Calculated properties

According to SevenNet-0 (machine-learned potential), titania (P6222) has a V/N of 20.1 A^3/atom. As measured, TiO2 (P42/mnm) has a volume of 10.41 Å³/atom (diffraction). According to DFT-r2SCAN, Y2Sc3Al2InN8 (Pmm2) has a V/N of 11.7 A^3/atom. At the DFT-r2SCAN level, Ga2AlP3 (Cc) shows a V/N of 20.3 A^3/atom. At the rev-vdW-DF2 level, InI (Cmcm) shows a V/N of 37.0 A^3/atom. Measurements on InI (Cmcm) find a volume of 37.35 Å³/atom (diffraction). According to DFT-PBE, IrSn4 (Ccce) has a V/N of 23.9 A^3/atom. As measured, IrSn4 (I41/acd) has a volume of 22.66 Å³/atom (diffraction). At the DFT-r2SCAN level, Al3As4Ga (Pm-3m) shows a V/N of 18.4 A^3/atom. At the DFT-r2SCAN level, BrClLi2 (P4/mmm) shows a V/N of 18.8 A^3/atom. According to DFT-PBEsol, CuAu-ordered AlAs2Ga (P-4m2) (remark: doubtful) has a V/N of 22.8 A^3/atom. At the MACE-MPA-0 (machine-learned potential) level, AsO3Rb (Pm-3m) shows a V/N of 12.1 A^3/atom. According to MACE-MPA-0 (machine-learned potential), Ba2RuTaO6 (P4/mmm) has a V/N of 14.0 A^3/atom. According to PET-OMAD-S (machine-learned potential), ThCr2Si2-type As2BaPd2 (I4/mmm) has a V/N of 20.6 A^3/atom. At the DFT-PBE level, half-Heusler AsMnNi shows a V/N of 15.0 A^3/atom. According to DFT-PBEsol, MnSb4 (P-1) has a V/N of 25.9 A^3/atom. At the PET-MAD-S 1.6 (machine-learned potential) level, zirconium titanate (P2/c) shows a V/N of 12.9 A^3/atom. At the PET-OMAD-S (machine-learned potential) level, zinc aluminum selenide (C2) shows a V/N of 23.5 A^3/atom. In experiments on ZnAl2Se4 (I-4), the volume is 23.58 Å³/atom (diffraction). At the MACE-MPA-0 (machine-learned potential) level, iridium (Cmcm) shows a V/N of 14.4 A^3/atom. In experiments on Ir (Fm-3m), the volume is 14.15 Å³/atom (diffraction). According to DFT-PBEsol, hafnium orthosilicate (Cmmm) has a V/N of 10.1 A^3/atom. Experiment gives HfSiO4 (I41/amd) a volume of 10.73 Å³/atom (diffraction). At the r2SCAN+D4 level, sulphur (Pm-3m) shows a V/N of 16.8 A^3/atom. When S (Fddd) is measured, the volume is 25.78 Å³/atom (diffraction). At the PBE+D3(BJ) level, In3P2Sb (C2221) shows a V/N of 28.6 A^3/atom. According to PET-OMAD-S (machine-learned potential), PdPtTe2 (R3m) has a V/N of 22.2 A^3/atom. According to DFT-PBEsol, CsNiCl3-type caesium cadmium bromide has a V/N of 33.7 A^3/atom. Measurements on CsCdBr3 (P63mc) find a volume of 34.87 Å³/atom (293 K, diffraction). According to PET-OMat-S (machine-learned potential), diamond-cubic tin has a V/N of 36.8 A^3/atom. Experiment gives it a volume of 34.19 Å³/atom (diffraction). According to DFT-PBE, AsGaInSb (R3m) has a V/N of 29.7 A^3/atom. According to optB88-vdW, Cl3I3Ti2 (Pm) has a V/N of 30.4 A^3/atom. At the DFT-r2SCAN level, Al2AsP (Pmc21) shows a V/N of 21.6 A^3/atom. According to DFT-r2SCAN, In2N4ScY (Pmm2) has a V/N of 12.9 A^3/atom. According to DFT-PBEsol, Al3GePt4 (R3) has a V/N of 14.7 A^3/atom. According to PET-OMat-S+D3(BJ) (machine-learned potential), gallium antimonide-I has a V/N of 28.8 A^3/atom. According to DFT-PBEsol, ReSTe (F-43m) has a V/N of 21.0 A^3/atom. Measurements on it find a volume of 21.19 Å³/atom (diffraction). According to DFT-PBEsol, Cs4Sn3PbBr12 (Im-3m) has a V/N of 38.8 A^3/atom. At the rigid-ion Morse (force field) level, O8Sn3Ti (P3m1) shows a V/N of 27.5 A^3/atom. At the DFT-r2SCAN level, cobalt aluminide (R-3m) shows a V/N of 11.2 A^3/atom.